1. Y3Ni6Al2 (Im-3m): fully quasi-harmonic phonons in HSE06 (with r²SCAN's k-mesh correction) mean linear thermal expansion at 300 K in the full quasi-harmonic approximation by HSE06 12.1 10⁻⁶/K
2. rhombohedral Ca3MoO6 (R-3, No. 148): fully quasi-harmonic phonons in HSE06 (with r²SCAN's k-mesh correction) mean linear thermal expansion at 300 K in the full quasi-harmonic approximation by HSE06 9.4 10⁻⁶/K
3. rhombohedral MgHfO3 (magnesium hafnate) (R3c, No. 161): fully quasi-harmonic phonons in HSE06 (with r²SCAN's k-mesh correction) mean linear thermal expansion at 300 K in the full quasi-harmonic approximation by HSE06 7.7 10⁻⁶/K
4. half-Heusler TiPtGe (F-43m, No. 216): fully quasi-harmonic phonons in HSE06 (with r²SCAN's k-mesh correction) mean linear thermal expansion at 300 K in the full quasi-harmonic approximation by HSE06 6.9 10⁻⁶/K
5. rhombohedral ZnMnO3 (R-3, No. 148): HSE06 mean linear thermal expansion at 300 K in the full quasi-harmonic approximation by HSE06 8.6 10⁻⁶/K, share of the positive part of the expansion at 300 K that modes with a negative Grüneisen parameter cancel, by HSE06 0.00 %
6. Lu2Si2O7 (C2/m): fully quasi-harmonic phonons in HSE06 (with r²SCAN's k-mesh correction) mean linear thermal expansion at 300 K in the full quasi-harmonic approximation by HSE06 2.3 10⁻⁶/K [expt.: linear thermal expansion coefficient = 5.4 10⁻⁶/K (polycrystal, 295 to 1523 K, dilatometry up to 1250 °C)]
7. Al11O15N (P1): fully quasi-harmonic phonons in HSE06 (with r²SCAN's k-mesh correction) mean linear thermal expansion at 300 K in the full quasi-harmonic approximation by HSE06 4.9 10⁻⁶/K
8. kesterite Ag2ZnGeS4 (I-4): fully quasi-harmonic phonons in HSE06 (with r²SCAN's k-mesh correction) mean linear thermal expansion at 300 K in the full quasi-harmonic approximation by HSE06 9.3 10⁻⁶/K
9. rhombohedral CdCN2 (cadmium cyanamide) (R-3m, No. 166): fully quasi-harmonic phonons in HSE06 (with r²SCAN's k-mesh correction) mean linear thermal expansion at 300 K in the full quasi-harmonic approximation by HSE06 13.3 10⁻⁶/K
10. rhombohedral Zn3Al2Te6 (R3, No. 146): fully quasi-harmonic phonons in HSE06 (with r²SCAN's k-mesh correction) mean linear thermal expansion at 300 K in the full quasi-harmonic approximation by HSE06 10.3 10⁻⁶/K
11. tetragonal MgAl2GeN4 (I-42m, No. 121): fully quasi-harmonic phonons in HSE06 (with r²SCAN's k-mesh correction) mean linear thermal expansion at 300 K in the full quasi-harmonic approximation by HSE06 3.4 10⁻⁶/K
12. Mn2SiS4 olivine: HSE06 mean linear thermal expansion at 300 K in the full quasi-harmonic approximation by HSE06 12.5 10⁻⁶/K, share of the positive part of the expansion at 300 K that modes with a negative Grüneisen parameter cancel, by HSE06 0.00 %
13. Al (aluminum): fully quasi-harmonic phonons in HSE06 (with r²SCAN's k-mesh correction) mean linear thermal expansion at 300 K in the full quasi-harmonic approximation by HSE06 23.4 10⁻⁶/K [expt.: linear thermal expansion coefficient = 23.6 10⁻⁶/K (wrought)]
14. tetragonal NbBO4 (I41/amd, No. 141): fully quasi-harmonic phonons in HSE06 (with r²SCAN's k-mesh correction) mean linear thermal expansion at 300 K in the full quasi-harmonic approximation by HSE06 3.2 10⁻⁶/K